Simulation summary

Q: What does DFT (r2SCAN) give for PrTa3O9 (space group No. 11)?
A: The volume is 12.1 Å³ per atom.
In experiments on it, the volume is 12.88 Å³/atom (diffraction).

Task: estimate the r²SCAN+U result for B at an interstitial site in distorted infinite-layer CaFeO2.
Answer: binding energy of one added B atom -3.23 eV, volume that one added B atom takes up 20.4 Å³ and change of the cell's net moment with one B atom added 1 μB

Q: What does r²SCAN+rVV10 give for Cs2ThTe3 (space group No. 12)?
A: The shear modulus is 12 GPa and the Young's modulus is 30 GPa.

Task: estimate the DFT-PBEsol result for La5Bi3 (space group No. 193).
Answer: calculated band gap 0.00 eV

Q: What does r²SCAN+rVV10 give for antimony(III) azide (space group No. 148)?
A: The density is 2.94 g/cm³, the energy above competing phases is 607 meV/atom and the cohesive energy is 4.02 eV/atom.

Task: estimate the DFT (r2SCAN) result for interstitial C in orthorhombic LaInO3 (space group Pnma) (remark: with one O atom pushed out of its site).
Answer: binding energy of one added C atom -5.27 eV and volume that one added C atom takes up 12.6 Å³

Q: What does DFT (r2SCAN) give for MgCd3Se4 (space group P-43m)?
A: The net moment is 0.00 μB per atom.

Q: What does DFT (r2SCAN) give for BeCdSi2As4 (space group No. 82)?
A: The net moment is 0.00 μB per atom.

Q: What does r²SCAN+rVV10 give for K3AsSe3 (space group No. 198)?
A: The bulk modulus is 17 GPa.

Q: What does DFT (r2SCAN) give for DyPd7Au4 (space group No. 123)?
A: The density is 14.23 g/cm³, the energy above competing phases is 41 meV/atom and the states at Fermi level is 0.62 per eV per atom.

Task: estimate the DFT (r2SCAN) result for NiAs-type ZrTe (space group P63/mmc).
Answer: shear modulus 57 GPa and Young's modulus 143 GPa

Q: What does DFT (r2SCAN) give for PdRh2Se4 (space group No. 227)?
A: The volume is 20.1 Å³ per atom.

Task: estimate the DFT (r2SCAN) result for the (-111) surface of Bi16HfO19(SO3)7 (space group P1).
Answer: surface energy 0.41 J/m²

Q: What does DFT (r2SCAN) give for S at an interstitial site in Hf4N5 (space group No. 87)?
A: The volume that one added S atom takes up is 11.9 Å³ and the change of the cell's net moment with one S atom added is 0.00 μB.

Q: What does r²SCAN+rVV10 give for CuGePSe (space group No. 160)?
A: The calculated band gap is 0.00 eV.

Task: estimate the DFT (r2SCAN) result for V6CoPd(210) (space group No. 200).
Answer: work function 4.33 eV

Q: What does DFT (r2SCAN) give for Lu2Ag2Sn (space group P4/mbm)?
A: The net moment is 0.00 μB per atom.

Q: What does DFT (r2SCAN) give for Ce2FeIr3 (space group No. 166)?
A: The bulk modulus is 164 GPa.

Q: What does hybrid DFT (HSE06) give for Ba24Bi15PaO64 (space group R3m)?
A: The calculated band gap is 1.95 eV.

Q: What does hybrid DFT (HSE06) give for Ca3Al2O6 (space group P1)?
A: The energy of formation is -3.06 eV per atom.
In experiments on Ca3Al2O6 (Pa-3), the formation enthalpy is -3584.9 kJ/mol (298 K).

Q: What does DFT (r2SCAN) give for Ca3TaN3 (space group No. 63)?
A: The volume is 17.1 Å³ per atom.

Q: What does DFT (r2SCAN) give for AlSiSe (space group No. 166)?
A: The volume is 24.1 Å³ per atom.

Q: What does DFT (r2SCAN) give for Cd6SnO8 (space group No. 225)?
A: The shear modulus is 50 GPa and the Young's modulus is 134 GPa.

Task: estimate the DFT (r2SCAN) result for Mo4Cr5(301) (space group No. 139) (NM calculation).
Answer: surface energy 3.08 J/m²

Task: estimate the hybrid DFT (HSE06) result for Ca24Ru5VO36 (space group No. 147).
Answer: calculated band gap 1.97 eV

Task: estimate the DFT (r2SCAN) result for NaGeAs (space group No. 186).
Answer: shear modulus 26 GPa and Young's modulus 64 GPa

Task: estimate the B3LYP result for Ba7NiTa16O48 (space group No. 5) (NM calculation).
Answer: density 6.78 g/cm³

Task: estimate the hybrid DFT (HSE06) result for double perovskite Ba2MgTeO6.
Answer: calculated least direct gap 4.02 eV

Q: What does r²SCAN+rVV10 give for Ge2SiSe6 (space group No. 72)?
A: The energy of formation is -0.32 eV per atom.

Q: What does DFT (r2SCAN) give for Li at an interstitial site in NiGe64 (space group No. 166)?
A: The binding energy of one added Li atom is -0.12 eV, the voltage for one added Li atom is -0.12 V, the volume that one added Li atom takes up is 14.8 Å³ and the change of the cell's net moment with one Li atom added is 0.00 μB.

Q: What does DFT (r2SCAN) give for NiV9O15 (space group No. 2) (remark: the magnetic order is undecided)?
A: The net moment is 0.60 μB per atom.

Task: estimate the r²SCAN+rVV10 result for BaZr(AsO4)2(001) (space group No. 12).
Answer: surface energy 0.81 J/m²